Calculated properties

| crystal | symmetry | system | method | result | measured |
|---|---|---|---|---|---|
| cubic YPtSb | #216 | temperature: 300 | Boltzmann equation in PET-MAD, on a structure that the potential relaxed and DFT didn't | orientationally averaged κ_ph at T = 300 K from the BTE with MLIP force constants 3.95 W/mK; lattice contribution to the thermal conductivity at 300 K, maximum over all directions (Boltzmann transport, machine-learnt potential) 3.95 W/mK; Boltzmann-transport lattice thermal conductivity κ_l along the poorest-conducting direction at 300 K from a machine-learned force field 3.95 W/mK; lattice thermal conductivity anisotropy ratio κ_max/κ_min at 300 K (BTE, machine-learned potential) 1.00; κ_L,avg (300 K, isotopically pure, BTE, MLIP) 3.96 W/mK; mean relative phonon linewidth at 300 K (BTE, machine-learning potential) 1.75 % | - |
| monoclinic ZrTa5C5 | #12 | - | r²SCAN | crystal density 13.03 g cm⁻³; energy above the lowest-energy combination of other phases 41 meV atom⁻¹; energy of cohesion 8.34 eV atom⁻¹; total DOS at the Fermi energy 0.29 per eV per atom | - |
| tetragonal HgBe4I10 | #82 | - | HSE | κ_L along a at 300 K (HSE06, BTE) 0.16 W/mK; lattice contribution to the thermal conductivity along b at 300 K (Boltzmann transport, HSE06 hybrid functional) 0.16 W/mK; κ_L,c (300 K, BTE, HSE06) 0.24 W/mK; phonon mean-free-path at a normalised accumulated thermal conductivity of 0.5 at 300 K (Peierls–Boltzmann equation, HSE06) 19.8 nm; isotropic average of κ_l at 300 K in the absence of isotopic disorder (HSE06 Boltzmann transport calculation) 0.19 W/mK; four-phonon scattering fraction for heat-carrying phonons at 300 K (BTE, HSE06) 39.0 % | - |
| orthorhombic Li6CaSn2Bi | #71 | - | r²SCAN | magnetization M 0.00 Bohr magnetons per atom | - |
| orthorhombic ReMnB4 | #59 | - | r²SCAN | V/N 8.5 Å³ per atom | - |
| trigonal ZnTc2O8 | #147 | - | derived from G0W0 from r2SCAN | calculated smallest direct gap from G₀W₀, neglecting the electron–hole interaction 5.51 eV | - |
| tetragonal HgZnS2 | #122 | (102) surface plane | r²SCAN | surface energy per unit area 0.37 J/m2 | - |
| hexagonal Sr16NiGa4Si27 | #187 | - | r2SCAN+rVV10 | crystal density 3.83 g cm⁻³; energy above the lowest-energy combination of other phases 23 meV atom⁻¹; energy of cohesion 4.18 eV atom⁻¹; total DOS at the Fermi energy 0.46 per eV per atom | - |
| orthorhombic Fe3As | #63 | - | r²SCAN | V/N 13.0 Å³ per atom | - |
| monoclinic Be2B2O5 | #9 | - | TASK | calculated direct–fundamental bandgap difference (TASK) 0.02 eV | - |
| Th3P4-type Ti3N4 | I-43d | temperature: 300, carriers: electrons, doping: 19 | AMSET in r2SCAN | AMSET-calculated electron mobility μ_e at 300 K 413 cm2/V·s; AMSET thermopower at n = 10¹⁹ cm⁻³ and T = 300 K -201 uV/K; maximum n-type power factor at 300 K (AMSET) 27.6 μW/(cm K²) | - |
| triclinic K2Cu3(SeO3)4 | #2 | - | r²SCAN | V/N 16.1 Å³ per atom | - |
| orthorhombic Hf2V2O9 | #64 | - | r2SCAN+U | rigidity modulus 54 GPa; Young's modulus 144 GPa | - |
| cubic V2CrGa | #216 | - | r²SCAN | ΔE_f -0.14 eV atom⁻¹ | - |
| hexagonal V5O4S | #194 | - | r²SCAN | maximum local moment m_max 2.11 Bohr magnetons; μ_0M_s 0.00 T; energy advantage of parallel spin alignment over the best alternative arrangement -416 meV per magnetic atom | - |
| monoclinic CaAl4O7 | #15 | - | r²SCAN | crystal density 2.90 g cm⁻³; energy above the lowest-energy combination of other phases 3 meV atom⁻¹; energy of cohesion 6.34 eV atom⁻¹ | density 2.86 g/cm³ (monoclinic) |
| Pt4IrSe4 | P21/c | (10-2) surface | r²SCAN | surface energy per unit area 0.61 J/m2 | - |
| hexagonal In2Ga2GeO5N2 | #186 | - | r²SCAN | V/N 11.4 Å³ per atom | - |
| hexagonal Li2HfV6N9 | #193 | - | a learned potential, on a structure that the potential relaxed and DFT didn't | MLIP-relaxed volume (no DFT relaxation) 8.79 Å³ per atom; E_f (MLIP energy and geometry, not DFT-relaxed) -1.113 eV atom⁻¹; ΔE_MLIP vs. competing phases (MLIP-relaxed, not DFT-relaxed) 52 meV atom⁻¹ | - |
| orthorhombic RuB2 | - | - | isotropic Eliashberg theory in PBEsol | isotropic Migdal–Eliashberg critical temperature 0.5 K | superconducting temperature 1.5 K (by magnetic susceptibility, on a polycrystal) |
| triclinic Ga4Te3Se3 | #1 | - | r2SCAN+rVV10 | magnetization M 0.00 Bohr magnetons per atom | - |
| Y4AsS3 | I4/mmm | - | r²SCAN | minimum plasma frequency over polarization directions 5.36 eV; intermediate principal plasma energy normalized to the largest 1; integrated solar absorptance A_sol of an optically flat surface 34 %; T_vis (daylight, 200 nm thick film) 3 %; localized surface plasmon resonance quality factor −ε_1/ε_2 at 555 nm 0.55; reflectance (555 nm) 33 % | - |
| orthorhombic Ge2SeS | #26 | temperature: 900, bands: hse06, carriers: electrons, doping: 19 | AMSET without the carriers' screening of phonons (r2SCAN's bands fitted to HSE06's, with spin-orbit coupling) | AMSET-calculated electron mobility μ_e at 900 K 14 cm2/V·s; electron drift mobility along the second-best axis at T = 900 K from AMSET 13 cm2/V·s; ratio of POP to total scattering rate for electrons in the pristine crystal at T = 900 K 82 %; 1/τ_POP (electrons, pure crystal, 900 K) 176.9 per ps; μ_e (n = 10¹⁹ cm⁻³, 900 K, AMSET) 13 cm2/V·s; n-type electrical conductivity from AMSET at a carrier density of 10¹⁹ cm⁻³ and T = 900 K 21 S/cm | - |
| Tl2CoMnO6 | R3 | - | r2SCAN+U | energy of the next band above the CBM at the same k-point, relative to the CBM 1.62 eV; closest approach in energy of the top valence band to the next lower band around the VBM 0.00 eV; effective hole mass m_h* along the direction of smallest mass 1.31 m0; hole effective mass in the heaviest direction 1.62 m0; energy separation between the VBM and the opposite-spin valence band edge 0.09 eV; energy separation to the next band at the valence band maximum 0.27 eV | - |
| cubic SrCa3Cl8 | #221 | - | r²SCAN | magnetization M 0.00 Bohr magnetons per atom | - |
| SnGeTe2 | Pmc21 | - | r²SCAN | bulk modulus 19 GPa | - |
| BeB4S7 | C2 | temperature: 300 | HSE | largest eigenvalue of the κ_l tensor at 300 K (HSE06 + BTE) 51.04 W/mK; isotropic average of κ_l at 300 K in the absence of isotopic disorder (HSE06 Boltzmann transport calculation) 47.76 W/mK; four-phonon scattering fraction for heat-carrying phonons at 300 K (BTE, HSE06) 2.3 %; phonon mean-free-path at a normalised accumulated thermal conductivity of 0.5 at 300 K (Peierls–Boltzmann equation, HSE06) 193.3 nm; κ_L along a at 300 K (HSE06, BTE) 44.31 W/mK; lattice contribution to the thermal conductivity along b at 300 K (Boltzmann transport, HSE06 hybrid functional) 44.85 W/mK | - |
| LiInSiS4 | Imma | - | r2SCAN+rVV10 | magnetization M 0.00 Bohr magnetons per atom | - |
| tetragonal Re2GaGe2Si | #99 | - | r²SCAN | crystal density 12.02 g cm⁻³; energy above the lowest-energy combination of other phases 183 meV atom⁻¹; energy of cohesion 5.04 eV atom⁻¹; total DOS at the Fermi energy 0.30 per eV per atom | - |
| rhombohedral NOF3 | #160 | - | HSE | calculated band gap E_g 7.79 eV | - |
| Cs4ZnSnBi2Te2 | P-4m2 | - | HSE | calculated band gap E_g 0.00 eV | - |
| orthorhombic MgBeGeB5 | #64 | - | HSE | calculated band gap E_g 2.03 eV | - |